{"formula": "orthorhombic copper zinc silicon sulfide", "xc": "DD-r2SCANH with spin-orbit coupling", "calculated bandgap energy [eV]": 2.87, "experiment": "band gap = 2.94 eV (orthorhombic, wurtzite-derived)"}
{"formula": "In2SeTe2", "sg": "Cc", "xc": "r2SCAN+rVV10", "calculated bandgap energy [eV]": 1.30}
{"formula": "AlSe (aluminum monoselenide)", "sg": "P63/mmc", "xc": "TASK", "calculated bandgap energy [eV]": 2.14}
{"formula": "Ag2S4SiSr", "sg": "I-42m", "xc": "hybrid DFT (HSE06)", "calculated bandgap energy [eV]": 1.76, "experiment": "band gap = 2.08 eV (tetragonal)"}
{"formula": "ZrTeS", "sg": "P3m1", "xc": "r2SCAN+rVV10", "calculated bandgap energy [eV]": 0.00}
{"formula": "cubic K2O3Sn2", "xc": "HSEsol", "calculated bandgap energy [eV]": 1.71}
{"formula": "PbSnO3 (lead metastannate)", "sg": "R-3", "xc": "HSE06+D3", "calculated bandgap energy [eV]": 2.02, "experiment": "PbSnO3 (Fd-3m): band gap = 2.8 eV (powder, UV-vis diffuse reflectance)"}
{"formula": "Ba5Bi2O2", "sg": "Ima2", "xc": "hybrid DFT (HSE06)", "calculated bandgap energy [eV]": 1.50}
{"formula": "Sr5ZrTi4O15", "sg": "R-3m", "xc": "hybrid DFT (HSE06)", "calculated bandgap energy [eV]": 3.55, "experiment": "SrTi0.8Zr0.2O3 (alloy, Pm-3m): band gap = 3.19 eV (nanostructure, UV-visible absorption onset)"}
{"formula": "wolframite-type ScNbO4", "sg": "P2/c", "xc": "evGW0", "calculated bandgap energy [eV]": 5.88, "experiment": "band gap = 4.8 eV (monoclinic wolframite-type, powder, UV-vis diffuse reflectance)"}
{"formula": "spinel zinc indate", "sg": "Fd-3m", "xc": "hybrid DFT (HSE06)", "calculated bandgap energy [eV]": 2.95}
{"formula": "Sm2NiPtO6", "sg": "P21/c", "xc": "r2SCAN+U", "remark": "4f levels left out", "calculated bandgap energy [eV]": 2.30}
{"formula": "NaCuZrSe3", "sg": "Pnma", "xc": "DD-RSH-CAM with spin-orbit coupling", "calculated bandgap energy [eV]": 1.30, "experiment": "band gap = 1.0 eV (powder, diffuse reflectance)"}
{"formula": "ErFeSi", "sg": "P4/nmm", "xc": "DFT (r2SCAN)", "remark": "4f levels left out", "calculated bandgap energy [eV]": 0.00}
{"formula": "ZnIn3AsSe4", "sg": "P1", "xc": "hybrid DFT (HSE06)", "calculated bandgap energy [eV]": 1.67}
{"formula": "orthorhombic silver indium sulfide", "xc": "DD-RSH-CAM with spin-orbit coupling", "calculated bandgap energy [eV]": 2.10, "experiment": "band gap = 1.94 eV (powder, diffuse reflectance)"}